Calculated properties

Q: What does r2SCAN+rVV10 give for Mo5GeB2 (space group I4/mcm)?
A: The volume is 12.8 Å³/atom.

Q: What does r2SCAN+rVV10 give for ordered LuOI0.5Cl0.5 (space group P4mm)?
A: The volume is 19.8 Å³/atom.

Task: estimate the r²SCAN result for TaSn2 (space group Fddd).
Answer: volume 22.4 Å³/atom
Experimentally, it has a volume of 22.04 Å³/atom (diffraction).

Task: estimate the r²SCAN result for CdPt3O6 (space group Cmmm).
Answer: volume 11.7 Å³/atom

Q: What does r²SCAN give for Ti2NbMoCu2 (space group P4mm)?
A: The volume is 15.0 Å³/atom.

Q: What does r²SCAN give for AcPd2Ge2 (space group I4/mmm)?
A: The volume is 20.5 Å³/atom.

Q: What does r²SCAN give for IrPt2B2 (space group P63/mmc)?
A: The volume is 12.0 Å³/atom.

Task: estimate the r2SCAN+rVV10 result for Au3TaTe4 (space group P-43m).
Answer: volume 30.0 Å³/atom

Task: estimate the r²SCAN result for tetragonal zircon BiVO4 (space group I41/amd).
Answer: volume 14.3 Å³/atom
Experimentally, it has a volume of 14.63 Å³/atom (diffraction).

Q: What does r²SCAN give for CsYS2 (space group R-3m)?
A: The volume is 29.2 Å³/atom.

Task: estimate the r²SCAN result for CsNa5O3 (space group Cmc2_1).
Answer: volume 16.0 Å³/atom

Q: What does r²SCAN give for Tb2Co2Al (space group Immm)?
A: The volume is 18.8 Å³/atom.

Q: What does r²SCAN give for Rb2SrCl4 (space group C2)?
A: The volume is 30.7 Å³/atom.

Q: What does r²SCAN give for Mo2ReSi6 (space group I4/mmm)?
A: The volume is 13.2 Å³/atom.

Task: estimate the r2SCAN+rVV10 result for InCl (indium monochloride) (space group P4/nmm).
Answer: volume 28.4 Å³/atom
In the lab, InCl (P213) shows a volume of 29.56 Å³/atom (diffraction).

Task: estimate the r²SCAN result for ThAlSi2 (space group P-3m1).
Answer: volume 20.9 Å³/atom

Task: estimate the r²SCAN result for Ba3NiCu2 (space group C2/m).
Answer: volume 35.0 Å³/atom

Q: What does GGA-PBE give for CsAu2Ge2 (space group I4/mmm)?
A: The volume is 29.5 Å³/atom.

Task: estimate the r²SCAN result for CeTaC2 (space group Pnma).
Answer: volume 14.3 Å³/atom

Q: What does r2SCAN+U give for NaNi2MnO6 (space group C2)?
A: The volume is 11.7 Å³/atom.

Task: estimate the r2SCAN+rVV10 result for LiPb2Se6 (space group I4/mcm).
Answer: volume 24.9 Å³/atom

Q: What does r2SCAN+rVV10 give for Li5NpO6 (space group C2/m)?
A: The volume is 9.3 Å³/atom.

Task: estimate the r²SCAN result for beta-dilithium sulfate (space group P2_1/c).
Answer: volume 11.7 Å³/atom
When it is measured, the volume is 11.70 Å³/atom (diffraction).

Q: What does GGA-PBE give for Ca2IrIn (space group Fm-3m)?
A: The volume is 23.4 Å³/atom.

Task: estimate the r2SCAN+rVV10 result for Tl3OBr (space group P6_3/mmc).
Answer: volume 26.5 Å³/atom

Task: estimate the r²SCAN result for Li2MgCl4 (space group Imma).
Answer: volume 20.2 Å³/atom

Task: estimate the r2SCAN+rVV10 result for RaBe2O3 (space group R3).
Answer: volume 12.8 Å³/atom

Task: estimate the r²SCAN result for LuYIr2 (space group Fm-3m).
Answer: volume 19.2 Å³/atom

Q: What does r²SCAN give for AcTiRh (space group P4/nmm)?
A: The volume is 23.8 Å³/atom.

Task: estimate the GGA-PBE result for Ca5Pt2Bi (space group I4/mcm).
Answer: volume 28.7 Å³/atom

Task: estimate the optB86b-vdW result for BiSbBr6 (space group P312).
Answer: volume 34.3 Å³/atom

Task: estimate the GGA-PBE result for 1T-nickel ditelluride.
Answer: volume 23.3 Å³/atom
Experiment gives it a volume of 22.94 Å³/atom (diffraction).